Calculated properties

r2SCAN+rVV10 predicts that PtS3Si [C2/m] has a mean atomic volume of 20.9 Å³/atom.
LDA gives Br2IIn2Rb [I4/mmm] a mean atomic volume of 37.0 Å³/atom.
r2SCAN gives AuCs2I [P4/mmm] a mean atomic volume of 44.4 Å³/atom.
r2SCAN predicts that HfTiNbAu [P4mm] has a mean atomic volume of 18.3 Å³/atom.
PBEsol predicts that Cd5MgTe7Zn [Cm] (P = 2 GPa) has a mean atomic volume of 31.7 Å³/atom.
r2SCAN+D4+SOC gives Cu2S2SiTe2Zn [C2] (-1.5% (001) biaxial strain) a mean atomic volume of 21.3 Å³/atom.
SG4 gives Ag2FrRbTe2 [C2/m] a mean atomic volume of 35.2 Å³/atom.
r2SCAN+rVV10 predicts that Al2In3P4Sb [R3m] has a mean atomic volume of 25.1 Å³/atom.
MACE-MPA-0+D3(BJ) (machine-learned potential) predicts that Ag2HgS2Se2Sn [Fmm2] has a mean atomic volume of 26.1 Å³/atom.
HSE06 predicts that As3Ga3InN [Pm] has a mean atomic volume of 20.7 Å³/atom.
PET-MAD-S 1.6 (machine-learned potential) gives MgNbCu4 [F-43m] a mean atomic volume of 13.6 Å³/atom.
LDA gives wurtzite gallium(III) phosphide [P6_3mc] (+2.4% (10-10) biaxial strain) a mean atomic volume of 20.7 Å³/atom. Experimentally, unstrained GaP (F-43m) has a volume of 20.24 Å³/atom (diffraction).